{"formula": "rhombohedral ScAlO3", "sg": "R3", "case": "R3 order with 71% unlike pairs", "measured": "ScAlO3 (Pnma): volume 9.30 Å³/atom (293 K, diffraction)", "xc": "PBEsol", "mean atomic volume [Å³/atom]": 10.0}